{"formula": "Pt₂NiSi", "sg": "Fmmm, no. 69", "xc": "v2-sregTM", "remark": "doubtful: the average over energy may be far from the value at the Fermi level itself, and can even change the other way", "electronic DOS in a window of about ±0.2 eV centered on the Fermi energy [states/eV per atom]": 0.379}
{"formula": "IrAlCl₆", "sg": "C2/m, no. 12", "xc": "r2SCAN+rVV10", "formation energy [eV per atom]": -1.30}
{"formula": "ZrNb₂Si₃Ge₃", "sg": "C2, no. 5", "xc": "DFT (r2SCAN)", "formation energy [eV per atom]": -0.44}
{"formula": "TiRhPtCu", "sg": "Pmmm, no. 47", "case": "at p = 6 GPa", "xc": "PET-OMat-S (machine-learned potential)", "volume per atom [Å^3/atom]": 13.7}
{"formula": "Ta₅Mo₃N₈", "sg": "Amm2, no. 38", "xc": "DFT-PBEsol", "frequency of the lowest Γ-point optical mode (negative values denote imaginary frequencies) [cm⁻¹]": 126.4}
{"formula": "TaRh", "sg": "R-3m", "xc": "SCAN", "remark": "doubtful: it includes the strain energy of another functional's geometry", "energy per atom referenced to the Pmma structure [meV atom⁻¹]": 313.1}
{"formula": "antiperovskite Li₃SeH", "case": "+0.5% equibiaxial strain in (111)", "experiment": "unstrained Li3SeH (cubic antiperovskite, Pm-3m): a = 3.974 Å (300 K, powder XRD)", "xc": "hybrid DFT (HSE06)", "a-axis lattice constant [angstrom]": 3.928, "density [g/cm3]": 2.761, "average nearest-neighbour interatomic distance [angstrom]": 2.126, "shortest H–neighbor distance in the first coordination shell [angstrom]": 1.964, "longest H–X distance (X = first-shell neighbor) [angstrom]": 1.964, "strain perpendicular to the (111) plane [%]": -0.220}
{"formula": "Ta₂Nb₃Au", "sg": "Cmmm, no. 65", "xc": "optB88-vdW", "remark": "doubtful: it includes the strain energy of another functional's geometry", "formation energy [eV per atom]": -0.04}